mercury indium sulfide thiospinel; DFT-LDA; calculated smallest valence-to-conduction band separation at the same k-point 0.74 eV [measured: smallest direct gap 1.75 eV (optical reflection)]